{"formula": "Cs2Sc2SO3", "sg": "R-3m, #166", "xc": "SevenNet-0 (machine-learned potential)", "stiffness matrix element C44 [GPa]": 8.34, "νH": 0.405, "longitudinal wave velocity of the polycrystalline aggregate [km/s]": 4.261, "transverse sound velocity vt of the polycrystalline aggregate [km/s]": 1.704, "Debye temperature (elastic) [K]": 190.2}
{"formula": "BaAl2PbO6", "sg": "P4/mmm", "xc": "MACE-MPA-0 (machine-learned potential)", "stiffness matrix element C44 [GPa]": 63.93}
{"formula": "Ba3SeTe2", "sg": "P-6m2, #187", "xc": "MACE-MPA-0 (machine-learned potential)", "stiffness matrix element C44 [GPa]": 18.69}
{"formula": "Hf2Nb2CrN5", "sg": "R3m, #160", "xc": "SevenNet-0 (machine-learned potential)", "stiffness matrix element C44 [GPa]": 52.36, "νH": 0.409, "longitudinal wave velocity of the polycrystalline aggregate [km/s]": 5.562, "transverse sound velocity vt of the polycrystalline aggregate [km/s]": 2.178, "Debye temperature (elastic) [K]": 331.1}
{"formula": "InScGaAlO6", "sg": "R3, #146", "xc": "MACE-MPA-0 (machine-learned potential)", "stiffness matrix element C44 [GPa]": 81.06, "νH": 0.303, "longitudinal wave velocity of the polycrystalline aggregate [km/s]": 7.391, "transverse sound velocity vt of the polycrystalline aggregate [km/s]": 3.931, "Debye temperature (elastic) [K]": 590.1}
{"formula": "Pt", "measured": "C44 76.5 GPa (single crystal, 300 K), Poisson's ratio 0.38 (polycrystal, 295 K), longitudinal speed of sound 3.96 km/s (polycrystal, 293 K), transverse speed of sound 1.76 km/s (polycrystal), Debye temperature 230 K (fcc)", "xc": "GGA-PBEsol", "stiffness matrix element C44 [GPa]": 76.83, "νH": 0.395, "longitudinal wave velocity of the polycrystalline aggregate [km/s]": 4.188, "transverse sound velocity vt of the polycrystalline aggregate [km/s]": 1.748, "Debye temperature (elastic) [K]": 238.6}
{"formula": "SnGeSi14", "sg": "P-4m2, #115", "xc": "SevenNet-l3i5 (machine-learned potential)", "stiffness matrix element C44 [GPa]": 50.12}
{"formula": "Al3P2As", "sg": "P3m1, #156", "xc": "SevenNet-0 (machine-learned potential)", "stiffness matrix element C44 [GPa]": 30.77, "νH": 0.316, "theoretical Vickers hardness (Hv, empirical model) [GPa]": 5.290, "longitudinal wave velocity of the polycrystalline aggregate [km/s]": 6.832, "transverse sound velocity vt of the polycrystalline aggregate [km/s]": 3.546, "Debye temperature (elastic) [K]": 424.0}
{"formula": "lonsdaleite-type Sn", "measured": "Sn (I41/amd): Vickers hardness 5 kgf/mm², or 0.049 GPa (typical value), longitudinal speed of sound 3380 m/s, or 3.38 km/s (293 K), transverse speed of sound 1.67 km/s (polycrystal, 295 K); Sn (tetragonal, I41/amd): Poisson's ratio 0.33 (298 K); Sn (white, I41/amd): Debye temperature 195 K (calorimetric, low-temperature limit)", "xc": "optB86b-vdW", "stiffness matrix element C44 [GPa]": 17.00, "νH": 0.272, "theoretical Vickers hardness (Hv, empirical model) [GPa]": 3.222, "longitudinal wave velocity of the polycrystalline aggregate [km/s]": 3.517, "transverse sound velocity vt of the polycrystalline aggregate [km/s]": 1.968, "Debye temperature (elastic) [K]": 197.9}
{"formula": "gamma′-TaCo3", "xc": "GGA-PBE", "stiffness matrix element C44 [GPa]": 177.1, "νH": 0.261, "longitudinal wave velocity of the polycrystalline aggregate [km/s]": 5.938, "transverse sound velocity vt of the polycrystalline aggregate [km/s]": 3.378, "Debye temperature (elastic) [K]": 488.1}
{"formula": "MgCd2ZnO4", "sg": "R3m, #160", "xc": "CHGNet 0.3.0 (machine-learned potential)", "stiffness matrix element C44 [GPa]": 17.00, "νH": 0.381, "longitudinal wave velocity of the polycrystalline aggregate [km/s]": 4.886, "transverse sound velocity vt of the polycrystalline aggregate [km/s]": 2.140, "Debye temperature (elastic) [K]": 293.8}
{"formula": "Hg2Cd5S6Te", "sg": "R3m, #160", "xc": "PET-OMat-S (machine-learned potential)", "stiffness matrix element C44 [GPa]": 14.12, "νH": 0.350, "longitudinal wave velocity of the polycrystalline aggregate [km/s]": 3.542, "transverse sound velocity vt of the polycrystalline aggregate [km/s]": 1.703, "Debye temperature (elastic) [K]": 188.4}